First-principles data

Crystal  Space group  System  Functional  Remark  Result  experiment
Co2N  Pnnm  +2.4% biaxial strain in the (001) plane, other dimensions held  PET-OMAD-S (machine-learned potential)  -  total energy per atom referenced to zero strain 18.80 meV atom⁻¹; average in-plane stress (tensile positive) 13.51 GPa  -
C2Hf3N2Ti  P4mm  -  PBEsol+DMFT  -  computed energy band gap 0.0 eV  -
wurtzite GaN  P63mc  -  AFQMC  -  cohesive energy (E_coh) 4.607 eV atom⁻¹  cohesive energy 204.7 kcal/mol, or 4.438 eV per atom (298 K)
CdAsO2Cl  P21/m  -  SevenNet-0+D3(BJ) (machine-learned potential)  -  incompressibility 47 GPa  -
HgMgO2  R-3m  -  hybrid DFT (HSE06)  -  computed energy band gap 3.2 eV  -
wurtzite cadmium selenide  P63mc  (10-10)-plane biaxial strain: -2%  TPSS  -  mean atomic volume 29 Å³ per atom  unstrained CdSe (P63mc): volume 28.05 Å³/atom (diffraction)
LuO4W  P2/c  (010)-plane biaxial strain: +2.4%  DFT (r2SCAN)  -  lowest optical-branch frequency at the BZ center (negative for an imaginary mode) 84.63 1/cm  -
Ag2GeTe4Zn  I-4  -  DFT (r2SCAN)  without LO-TO splitting  highest phonon wavenumber at q = 0 (without LO–TO splitting) 214 1/cm  -
Ag2Cu  I4/mcm  -  hybrid DFT (HSE06)  -  lowest optical-branch frequency at the BZ center (negative for an imaginary mode) 54.22 1/cm  -
H4KNS4W  I-4  -  HSE06+D3  -  mean atomic volume 20 Å³ per atom  -
LaYPdGa  Amm2  -  BEEF-vdW  -  formation enthalpy -0.7 eV atom⁻¹  -
As2C2TaTi3  P3m1  -  DFT (PBEsol)  -  formation enthalpy -0.9 eV atom⁻¹  -
mercury telluride  P3221  -  optB88-vdW  -  computed lowest direct bandgap 0.588 eV  HgTe (zincblende, F-43m): band gap 0.0 eV (298 K, zero-gap, direct)
C4CsN3  P-1  -  DFT (r2SCAN)  doubtful: two programs disagree under PBEsol  mean atomic volume 24 Å³ per atom  -
wolframite-type gallium tantalate  P2/c  -  DFT-LDA  -  computed lowest direct bandgap 3.594 eV  -
BIn2NZr4  P-3m1  -  DFT (PBEsol)  -  mean atomic volume 18 Å³ per atom  -